HSE run on tribarium silicate (I4/mcm, no. 140) finished: calculated min. direct gap = 5.04 eV, calculated electronic band gap E_g with SOC included = 4.98 eV
r²SCAN run on Ge2Ir3O10 (Cmmm) finished: volume = 10 Å^3/atom
r2SCAN+rVV10 run on CdP6ON10 (C2/m, no. 12) finished: crystal density = 3.90 g/cm³, E_coh per atom = 4.76 eV per atom
r2SCAN+rVV10 run on Nb2TaRbO8 (P2/c, no. 13) finished: volume = 14 Å^3/atom
r²SCAN run on Bi3O4F (I23) finished: heat of formation = -1.5 eV per atom
r²SCAN run on lanthanum vanadate (Cmce, no. 64), (010) surface plane finished: surface energy γ = 0.5 J/m2
r²SCAN run on RuMn4SiB2 (I4/mcm, no. 140) finished: volume = 11 Å^3/atom
HSE06+D3 run on yttrium oxynitrate (C2/m, no. 12) finished: net spin moment = 0.0 μB/atom
HSE run on barium metaniobate (Pbcn, no. 60) finished: volume = 15 Å^3/atom; vs observed: BaNb2O6 (P21/c): volume = 13.86 Å³/atom (diffraction)
HSE run on ScHfO3(OH) (P21/c) finished: calculated min. direct gap = 5.67 eV
r²SCAN run on TcMo3Sc17O35F (P1, no. 1) finished: volume = 11 Å^3/atom
HSEsol run on Bi2Mg23Hg8Te31 (Pm) finished: volume = 34 Å^3/atom
r²SCAN run on Ir2Mn (Cm, no. 8) finished: largest atomic magnetic moment = 3.70 Bohr magnetons, μ_0M_s = 0.00 T, magnitude of the spin polarisation P at the Fermi energy = 0.00 %, energy advantage of parallel spin alignment over the best alternative arrangement = -328 meV per magnetic atom
r2SCAN+U run on Ca8Ni15O21(BO5)(O2)7 (P1) finished: volume = 13 Å^3/atom
r2SCAN+rVV10 run on BeCd2MgS4 (Pc, no. 7), (010) surface plane finished: surface energy γ = 0.6 J/m2
r²SCAN run on Ti8Al3N7 (R-3m, no. 166) finished: incompressibility = 218 GPa
r²SCAN run on Al3Ru2 (I4/mmm, no. 139) finished: incompressibility = 195 GPa
r²SCAN run on Al3Hf3C5 (P6_3/mmc, no. 194) finished: volume = 12 Å^3/atom
r2SCAN+U run on monoclinic tungsten dioxide (P2_1/c, no. 14) finished: calculated electronic band gap = 1.2 eV
r²SCAN run on InBaO3 (Pm-3m, no. 221) finished: largest atomic magnetic moment = 0.33 Bohr magnetons, μ_0M_s = 0.15 T, magnitude of the spin polarisation P at the Fermi energy = 100 %, energy advantage of parallel spin alignment over the best alternative arrangement = 21 meV per magnetic atom
r²SCAN run on Co4Fe5 (I4/mmm, no. 139), (105) surface plane finished: surface energy γ = 2.9 J/m2
r²SCAN run on Ta2InBa4TlO12 (I4_1/a, no. 88), (001) surface plane finished: valence band maximum below the vacuum level = 4.5 eV
r²SCAN run on ordered Mg0.5Zn0.5O (P4/mmm, no. 123) finished: heat of formation = -2.3 eV per atom
the study of adsorption in HSE06+D4 (starting from r2SCAN's structures) run on gallium nitride (P4_2/mnm, no. 136), (100) surface plane, slab: large finished: energy change on hydrogen adsorption using the HSE06 hybrid functional with Grimme's D4 dispersion = -0.11 eV